{"compound": "CoNi3Al4", "space_group": "Im-3m, No. 229", "method": "DFT (PBEsol)", "volume [A^3/atom]": 11.6}
{"compound": "Y2InGa9N12", "space_group": "P1, No. 1", "method": "PET-OMat-S (machine-learned potential)", "volume [A^3/atom]": 13.1}
{"compound": "PbSi5", "space_group": "P3m1, No. 156", "method": "DFT (PBEsol)", "volume [A^3/atom]": 22.7}
{"compound": "PtNiGe", "space_group": "I-4m2", "method": "DFT (PBE)", "volume [A^3/atom]": 15.5}
{"compound": "α-Sr2VO4", "method": "r2SCAN meta-GGA", "volume [A^3/atom]": 13.1, "experiment": "volume 13.22 Å³/atom (diffraction)"}
{"compound": "Ga2Te5 (digallium pentatelluride)", "space_group": "I4/m, No. 87", "method": "PET-MAD-S 1.6 (machine-learned potential)", "volume [A^3/atom]": 32.4}
{"compound": "CaCdZnSb2", "space_group": "P3m1, No. 156", "method": "PET-MAD-S 1.6 (machine-learned potential)", "volume [A^3/atom]": 27.3}
{"compound": "Al4P3Sb", "space_group": "Cm, No. 8", "method": "GFN1-xTB (tight binding)", "volume [A^3/atom]": 22.2}
{"compound": "Mn3Ge", "space_group": "P6_3/mmc, No. 194", "method": "SevenNet-l3i5 (machine-learned potential)", "volume [A^3/atom]": 12.1}
{"compound": "NbSiAs", "space_group": "P4/nmm, No. 129", "method": "DFT (PBEsol)", "volume [A^3/atom]": 15.8, "experiment": "volume 16.04 Å³/atom (diffraction)"}
{"compound": "cubic ZnIn2S4", "space_group": "Fd-3m", "method": "DFT (PBE)", "volume [A^3/atom]": 22.0, "experiment": "volume 21.21 Å³/atom (diffraction)"}
{"compound": "CaPtGa", "space_group": "Pnma", "method": "r2SCAN meta-GGA", "volume [A^3/atom]": 19.8, "experiment": "volume 20.14 Å³/atom (diffraction)"}
{"compound": "LaVN2F2", "space_group": "Imma, No. 74", "method": "DFT (PBEsol)", "volume [A^3/atom]": 15.9}
{"compound": "tungstenite (tungsten disulfide)", "space_group": "P6_3/mmc, No. 194", "method": "rev-vdW-DF2", "volume [A^3/atom]": 18.0, "experiment": "volume 17.68 Å³/atom (diffraction)"}
{"compound": "Sc3AlInN5", "space_group": "Cmcm, No. 63", "method": "PET-OMat-S (machine-learned potential)", "volume [A^3/atom]": 11.3}
{"compound": "BaSrSb6", "space_group": "P4/mmm, No. 123", "method": "DFT (PBE)", "volume [A^3/atom]": 30.6}